Calculated properties

When Pt2HfS6 (space group P-31m, no. 162) is calculated with DFT (LDA), the bulk modulus is 43 GPa.
When Ba3MnBi2O9 (space group P-3m1) is calculated with HSEsol, the net moment is 0.22 μB/atom.
We ran HSE06+D3 on CH6BF4N3 (space group R3m) and found that its calculated band gap is 7.45 eV. In the lab, it shows an optical gap of 6.42 eV (UV transmission cut-off edge).
We ran DFT (r2SCAN) on Ga2AlHf6N3 (space group C2/m, no. 12) and found that its density of states within about 0.4 eV of the Fermi level is 0.327 states/eV per atom.